formula  symmetry  case  functional  computed energy band gap [eV]  experiment
NbS2  P-6m2  -  TM  0.0  NbS2 (P63/mmc): band gap = 0 eV (a metal, no gap)
Pd5FeCr6  Immm  -  DFT (r2SCAN)  0.0  -
Cu4Pd5Ge2Sb  P3m1  -  DFT (r2SCAN)  0.0  -
Mo3S4Se2  Cm  +3% (001) biaxial strain, out-of-plane dimension fixed  OFR2  0.8  -
C8H26Al2N4  P-1  (001) biaxial strain, ε = +1%  rVV10  3.5  -
MgHg2S2Se  I4mm  -  DFT (LDA)  0.0  -
BiAuCa  P63mc  (0001) biaxial strain, ε = -1.5%  optB86b-vdW  0.0  -
hafnium triselenide  P21/m  -  TM  0.5  band gap = 1.02 eV
La2Cs2TeSe3  P3m1  (11-20) biaxial strain, ε = +3%  GW (G0W0 from HSE06)  2.8  -
Al2ZnPt2  P-3m1  under 8 GPa  hybrid DFT (HSE06)  0.0  -
bcc iron  Im-3m  FM configuration  PBEsol+SOC  0.0  Fe (Im-3m): band gap = 0 eV (a metal, no gap)
strontium molybdate  I41/a  under 16 GPa  GLLB-SC  6.1  -